First-principles data

orthorhombic barium bismuth tantalum oxide Ba₂BiTaO₆ (Pmm2, #25) by PBE0@PBE => calculated band-gap energy 3.6 eV; vs experiment: Ba2BiTaO6 (R-3): band gap 3.2 eV (film, 40 nm, optical absorption)
orthorhombic GeSiO₄ (Fmmm, #69), at 4 GPa by HSE06@PBE => calculated band-gap energy 6.3 eV